DFT results

HgTl2PbCl4 (C2/m) by r²SCAN+SOC → calculated E_g^dir 2.588 eV
rhombohedral Hf₂V₃Ni (R-3m) by DFT-PBEsol → average volume per atom 15.1 Å³/atom
trigonal ZrSn₂S₂Se₄ (P3m1), uniaxially strained by -1.2% along [0001] by r²SCAN+D3(BJ) → average transverse strain 0.101 %
tetragonal ordered In₀.₅Ga₀.₅N (I-42d), +1% (001) biaxial strain, out-of-plane dimension fixed by r²SCAN0 → calculated E_gap 2.24 eV [experiment: In0.5Ga0.5N (alloy, wurtzite, P63mc): band gap = 1.75 eV (film, 295 K, optical absorption)]
tetragonal HfTiZnIn (P4mm), +2.4% (001) biaxial strain, out-of-plane dimension fixed by PET-OMAD-S (machine-learned potential) → E_strain 14.03 meV/atom, ⟨σ_∥⟩ (tension positive) 4.951 GPa
trigonal BaMgAg₂In₂ (P-3m1) by PET-MAD-S 1.6 (machine-learned potential) → polycrystalline shear modulus in the Voigt-Reuss-Hill approximation 16.81 GPa, E_Hill 44.98 GPa, C11 85.78 GPa, C12 42.34 GPa, C13 25.48 GPa, C33 66.57 GPa
hexagonal TiNbSiC (P-6m2) by DFT (LDA) → calculated E_gap 0.00 eV
orthorhombic Mg₂ZnO₃ (Immm), +1.2% shear, axes [010] and [100] by DD-RSH-CAM → calculated E_gap 6.43 eV